## MnC2O5 in Fd-3m
r²SCAN+U+rVV10 results
formation energy per atom: -1.46 eV per atom

## LiZn2InSe4 in I-4, no. 82
r2SCAN results
formation energy per atom: -0.94 eV per atom

## Fe2CoPd in R-3m, no. 166
r2SCAN results
formation energy per atom: -0.06 eV per atom

## yttrium(III) bromide in R-3, no. 148
HSE06+D3 results
formation energy per atom: -2.10 eV per atom
experimental value: formation enthalpy -845.6 kJ/mol (298 K, solution calorimetry in 4 N HX)

## LiBC3 in Pmm2, no. 25
r2SCAN results
formation energy per atom: -0.19 eV per atom

## RbBiMgPdO6 in P312
r²SCAN+rVV10 results
formation energy per atom: -1.43 eV per atom

## Nb7O12 in R-3
r2SCAN results
formation energy per atom: -2.54 eV per atom

## LiScZrO4 in Pmn21, no. 31
r2SCAN results
formation energy per atom: -3.41 eV per atom

## Lu2O2Se in P-3m1
r²SCAN+rVV10 results
formation energy per atom: -3.40 eV per atom

## ScTaMoO7 in P31c, no. 159
r2SCAN results
formation energy per atom: -2.82 eV per atom

## Lu2Ni6Zn11 in R-3m, no. 166, non-spin-polarized
r2SCAN results
formation energy per atom: -0.30 eV per atom

## cubic perovskite TiSnO3
r²SCAN+rVV10 results
formation energy per atom: -2.42 eV per atom

## La2CoAgSb4 in P4/nmm, no. 129
r2SCAN results
formation energy per atom: -0.79 eV per atom

## CsMnF4 in P-62m, no. 189
r²SCAN+U results
formation energy per atom: -2.94 eV per atom

## NiMnF6 in P-31c, no. 163
r²SCAN+U results
formation energy per atom: -2.45 eV per atom

## O2-type lithium cobaltate
r²SCAN+rVV10 results
formation energy per atom: -1.77 eV per atom
experimental value: LiCoO2 (R-3m): formation enthalpy -678.1 kJ/mol (powder, 298 K, high-temperature oxide melt drop solution calorimetry)